Simulation summary

ordered Mg0.5Zn0.5O (space group P-4m2, No. 115), +2% isotropic strain within the (100) plane
functional: PBE0@PBE
computed smallest direct gap: 4.288 eV
experimental value: Mg0.5Zn0.5O (alloy, P63mc): band gap = 4.5 eV (film)